First-principles data

According to r²SCAN, monoclinic AlWO4 in C2/m, monoclinic has an average volume per atom of 11.6 A^3/atom. When it is measured, the volume is 9.78 Å³/atom (diffraction). At the r2SCAN+rVV10 level, rhombohedral Cs6AgSn8 in R-3, rhombohedral shows an average volume per atom of 45.7 A^3/atom. According to r2SCAN+rVV10, NaCaIBr2 in P-1 has an average volume per atom of 33.0 A^3/atom. At the r²SCAN level, cubic TiNbRu2 in Fm-3m, cubic shows an average volume per atom of 15.1 A^3/atom. At the GGA-PBEsol level, cubic Na2MgPdH6 in Fm-3m, cubic shows an average volume per atom of 10.4 A^3/atom. At the r²SCAN level, Rb2MnF6 in Fm-3m shows an average volume per atom of 16.8 A^3/atom. Measurements on Rb2MnF6 (Fm-3m) find a volume of 16.64 Å³/atom (diffraction). According to r²SCAN, monoclinic Li3(N3)Br2 in C2/m, monoclinic has an average volume per atom of 16.0 A^3/atom. According to r²SCAN, monoclinic Ca2Pt2Al in C2/c, monoclinic has an average volume per atom of 21.3 A^3/atom. According to LDA, Lu2RhIr in Fm-3m has an average volume per atom of 17.6 A^3/atom. At the r2SCAN+rVV10 level, hexagonal PrYCl6 in P-6, hexagonal shows an average volume per atom of 24.5 A^3/atom. According to r2SCAN+rVV10, monoclinic Cs2GeTeS2 in C2/m, monoclinic has an average volume per atom of 36.7 A^3/atom. According to GGA-PBEsol, rhombohedral Hf2CN in R-3m, rhombohedral has an average volume per atom of 11.8 A^3/atom. At the GGA-PBEsol level, Li2V8Au3H7 in I-4m2 shows an average volume per atom of 9.8 A^3/atom. At the r2SCAN+rVV10 level, tetragonal Sr9MgSi10P20 in I-4, tetragonal shows an average volume per atom of 22.5 A^3/atom. According to r²SCAN, tetragonal MgHgCd in I4mm, tetragonal has an average volume per atom of 21.1 A^3/atom. At the GGA-PBEsol level, hexagonal LiAl3 in P6_3/mmc, hexagonal shows an average volume per atom of 16.1 A^3/atom. At the r²SCAN level, Re8RuAl2Si3 in P4mm shows an average volume per atom of 13.6 A^3/atom. According to HSE, cubic BaSrHfGeO6 in F-43m, cubic has an average volume per atom of 12.7 A^3/atom. According to r2SCAN+rVV10, rhombohedral ordered TlBr0.5Cl0.5 in R-3m, rhombohedral has an average volume per atom of 34.0 A^3/atom. According to r²SCAN, cubic LiPdCuGe in F-43m, cubic has an average volume per atom of 13.1 A^3/atom. At the r²SCAN level, tetragonal ThNbGe in P4/nmm, tetragonal shows an average volume per atom of 22.8 A^3/atom. According to r2SCAN+rVV10, tetragonal Na2CaTeBr2 in I4/mmm, tetragonal has an average volume per atom of 28.6 A^3/atom. At the GGA-PBEsol level, tetragonal Zr2AuIn in I4/mmm, tetragonal shows an average volume per atom of 19.9 A^3/atom. At the r²SCAN level, tetragonal SrPdH2 in P4/mbm, tetragonal shows an average volume per atom of 13.9 A^3/atom.